We ran PBEsol on intermetallic ZrPtPd₂ [P4/mmm] and found that its calculated band gap is 0.0 eV.

We ran r²SCAN on Al4Ti2C5 [R-3m] and found that its density of states within about 0.4 eV of the Fermi level is 0.170 states/eV per atom.

When Ti₅Se₄ (titanium selenide) [I4/m] is calculated with PBEsol, the energy of formation is -1.1 eV per atom.

When Mg₂IrSi₂ (magnesium iridium silicide) [P4/mbm] is calculated with PBEsol, the density of states within about 0.4 eV of the Fermi level is 0.184 states/eV per atom.

When intermetallic WNi₃ [Pm3̄n] is calculated with EAM (force field), the bulk modulus is 187 GPa.

We ran r²SCAN on a (010) film of CaPb₂Te₃ (calcium lead telluride) (approx. thickness 10 Å, Sr instead of the outermost Ca) and found that its calculated smallest direct gap is 1.578 eV.

When a calcium substitutional on barium in Ba₂SrHf₂O₇ (barium strontium hafnium oxide) [I4/mmm] (1 out of 4) is calculated with optB88-vdW, the calculated widest gap near the Fermi level is 3.735 eV and the calculated gap between filled and empty levels is 3.735 eV.

When the (100) face of Sr₂PbGe₂ (strontium lead germanide) [Cmmm] (thickness t = 8.1 Å) is calculated with PBEsol, the surface energy is 0.8 J/m².

When a lead substitutional on lanthanum (site 1 of 2) in cubic lanthana [Ia3̄] (1 out of 16) is calculated with HSE06, the calculated widest gap near the Fermi level is 2.742 eV, the calculated gap between filled and empty levels is 1.005 eV, the net spin moment of the cell is 1 μB and the largest spin moment on one atom is 0.257 μB. In the lab, La2O3 (C-form, Ia-3) shows an optical gap of 5.6 eV (film, onset of strong absorption, UV absorption edge).

When Ge1 S3 Sc5 Se2 [C2/m] is calculated with LDA, the density of states within about 0.4 eV of the Fermi level is 0.238 states/eV per atom.

We ran PBEsol on a tin substitutional on manganese (5-fold site) in Mn₄N₃ (manganese nitride) [I4/mmm] (1 out of 20) and found that its substitution energy is 3.0 eV.

We ran PBEsol on intermetallic NbRu₃Co₂Al₄(110) [P4mm] (thickness t = 6.4 Å) and found that its calculated band gap is 0.0 eV.

We ran PBEsol on intermetallic YHg₃(101̄0) [P6₃/mmc] (thickness t = 11.3 Å) and found that its work function is 3.6 eV.

When S substituting for O (site 2 of 3) in Cd3ZnO4 [Pmn21] (1 in 16) is calculated with r2SCAN+rVV10, the calculated widest gap near the Fermi level is 0.254 eV and the calculated gap between filled and empty levels is 0.254 eV. As measured, undoped Cd3ZnO4 (alloy, Fm-3m) has an optical gap of 2.8 eV.

When a bismuth substitutional on calcium in CaV₂O₅ (calcium vanadium oxide) [P2₁/m] (1 out of 4) is calculated with rev-vdW-DF2 (remark: doubtful), the net spin moment of the cell is 0.032 μB and the largest spin moment on one atom is 1.105 μB.

We ran HSEsol on Pt substituting for Ni in Zr4NiP [P4/mcc] (12.5% Pt) and found that its density of states within about 0.4 eV of the Fermi level is 0.648 states/eV per atom.

We ran HISS on an arsenic substitutional on selenium in a sheet of Bi2 S2 Se1 (1 out of 7) and found that its electron affinity is 6.4 eV.

When the (010) face of Ca₂CrNbO₆ (calcium chromium niobium oxide) [P2₁/c] (thickness t = 11.0 Å) is calculated with PBEsol (remark: not the ground state), the surface energy is 1.4 J/m².

We ran r²SCAN on Ti₂Se (titanium selenide) [C2/m] and found that its density of states within about 0.4 eV of the Fermi level is 0.860 states/eV per atom.

We ran LDA on a germanium substitutional on bismuth (8-fold site) in intermetallic MgLa₃Bi₅ [P6₃/mcm] (1 out of 20) (remark: doubtful: it includes the strain energy of another functional's geometry) and found that its substitution energy is 0.8 eV.

When the (110) surface of Ga2NP [Pmc21] (15.2 Å film) is calculated with PBEsol, the electron affinity is 4.3 eV.

We ran HSE06 on Nb substituting for W in Ca2FeWO6 [R3] (1 in 4) and found that its density of states within about 0.4 eV of the Fermi level is 0.004 states/eV per atom, its net spin moment of the cell is 17 μB and its largest spin moment on one atom is 4.098 μB.

When As4 B2 In3 P1 [Imm2] is calculated with r²SCAN, the lattice constant a is 3.809 Å, the lattice constant b is 3.840 Å, the lattice constant c is 29.23 Å, the density is 5.412 g/cm³, the mean distance to the nearest neighbour is 2.337 Å and the shortest distance between two atoms is 2.166 Å.

When Sc8Pt6SnGe [Fmm2] is calculated with PET-OMat-S (machine-learned potential), the highest zone-centre vibration of the computed cell is 270.2 cm⁻¹ and the energy of mixing from Sc4Pt3Ge and Sc4Pt3Sn in the Pmm2 structure is 7.392 meV/atom.

We ran r²SCAN on a neutral calcium vacancy defect in a sheet of Ca1 P1 S3 (calculated in a cell of 40 atoms) (remark: doubtful) and found that its ionization potential is 7.0 eV.

We ran PET-OMAD-S (machine-learned potential) on neutral hydrogen at an interstitial site in Cd3 Pb4 Se1 Te6 [P1̄] (28-atom supercell, referenced to the pure elements) and found that its defect formation energy is 0.8 eV.

We ran PBEsol on P substituting for Sb (site 2 of 3) in Al6AsSb5 [C2] (1 in 20) and found that its substitution energy is -0.6 eV.

We ran HSEsol on the (001) face of BaCuAs (barium copper arsenide) [P2₁3] (thickness t = 16.5 Å) and found that its electron affinity is 1.9 eV.

When K4 Pt2 Se1 Te3 [Cm] is calculated with HSE06, the volume is 32 Å³ per atom.

We ran optB86b-vdW on Re substituting for Zr in 1T-ZrTe2 [P-3m1] (1 in 9) and found that its density of states within about 0.4 eV of the Fermi level is 0.424 states/eV per atom, its spin polarisation near the Fermi level is -5.19 % and its largest spin moment on one atom is 1.139 μB.

When a neutral titanium vacancy defect (site 3 of 4) in Ti₃Te₅ (titanium telluride) [P1̄] (32-atom cell, Te-rich growth conditions) is calculated with PET-OMAD-S (machine-learned potential), the defect formation energy is 0.5 eV.

When a tellurium substitutional on selenium in zinc aluminum selenide [I4₁/amd] (1 out of 32) is calculated with PBEsol, the substitution energy is 1.0 eV.